Simulation summary

Sc2Ni12P7 [P-6] | r2SCAN meta-GGA | rigidity modulus: 74 GPa | modulus of elasticity: 197 GPa
HfNi [Pnma], (101) surface, no spin | r2SCAN meta-GGA | vacuum work function: 3.21 eV
BaCu2GeSe2S2 [Ama2] | r2SCAN meta-GGA (remark: another defect is cheaper) | minimum swap energy ΔE_swap over pairs of unlike atoms: 2.20 eV
Mo₃Ca₂O₈ [P-1] | r²SCAN+U+rVV10 | V/N: 13.3 A^3/atom
Ir₉La₄Si₂ [P-3m1], (10-16)-oriented surface | r²SCAN+rVV10 | specific surface energy: 2.09 J/m^2
NbTaS₄ [P-6m2] | r²SCAN+rVV10 | density: 5.70 g/cc | energy above the convex hull of competing phases: 0 meV atom⁻¹ | D(EF): 0.52 per eV per atom
Co5Ru3Al2 [P4/mmm] | r2SCAN meta-GGA | maximum on-site magnetic moment: 2.19 Bohr magnetons | spontaneous magnetization: 0.00 T | abs(P(EF)): 0.00 % | energy change from FM to the most stable non-FM ordering: -12.2 meV per magnetic atom
V11Pt5 [P-4m2], no spin | r2SCAN meta-GGA | density: 11.55 g/cc | cohesive energy per atom: 5.47 eV atom⁻¹ | D(EF): 1.083 per eV per atom
GaCsSe₂-mC64 | HSE06 hybrid DFT | theoretical VBM–CBM gap: 2.86 eV
Bi₆Au₇CoSb₁₀ [R-3], (01-12)-oriented surface, nonmagnetic calculation | r2SCAN meta-GGA | specific surface energy: 0.42 J/m^2
Li4Ho5Ni4Ge6 [P4/mbm] | r2SCAN meta-GGA | rigidity modulus: 40 GPa | modulus of elasticity: 105 GPa
SnZrBa₂O₆ [P4/mmm] | HSE06 hybrid DFT | theoretical VBM–CBM gap: 3.38 eV [observed: BaZr0.5Sn0.5O3 (alloy, Pm-3m): band gap 4.2 eV (UV-vis diffuse reflectance at room temperature)]
Cd₂Ag₂P₃S₉ [C2] | HSE06 hybrid DFT | formation energy per atom: -0.42 eV atom⁻¹
Sn₅Mg₂Te₈ [P-3m1], (0001)-oriented surface | r2SCAN meta-GGA | specific surface energy: 0.06 J/m^2
CmTi₂O₆ [C2/m] | HSE06 hybrid DFT | theoretical VBM–CBM gap: 1.48 eV
Ir₄LuB₄ [I4₁/acd] | r2SCAN meta-GGA | net magnetization: 0.00 μB/atom
CdSc₄HfAs₆O₂₄ [C2] | r2SCAN meta-GGA | K0: 171 GPa
SO3 [P21/c] | r²SCAN+rVV10 | density: 2.62 g/cc | energy above the convex hull of competing phases: -205 meV atom⁻¹ | cohesive energy per atom: 4.07 eV atom⁻¹ [observed: density 2.42 g/cm³ (asbestos-like form); SO3 (phase not stated): cohesive energy 1480.8 kJ/mol (enthalpy of atomisation at 298.15 K)]
Zn₂NbTiZr₈Sb₄ [P4₂/mcm] | r²SCAN+rVV10 | density: 7.56 g/cc | energy above the convex hull of competing phases: 6 meV atom⁻¹ | cohesive energy per atom: 5.30 eV atom⁻¹ | D(EF): 0.59 per eV per atom
In₂MgSe₂S₂ [R-3m] | HSE06 hybrid DFT | theoretical VBM–CBM gap: 2.14 eV
AlZn₂Nb [P4/mmm], (001)-oriented surface | r2SCAN meta-GGA | specific surface energy: 2.03 J/m^2
W₆VO₁₂ [R-3] | r2SCAN meta-GGA (remark: the magnetic order is undecided) | net magnetization: 0.00 μB/atom
Ni₂ThY₂ [Immm], (114)-oriented surface, nonmagnetic calculation | r2SCAN meta-GGA | vacuum work function: 2.91 eV
Cu₁₆B₁₅PS₃₂ [P-4] | r²SCANh | net magnetization: 0.00 μB/atom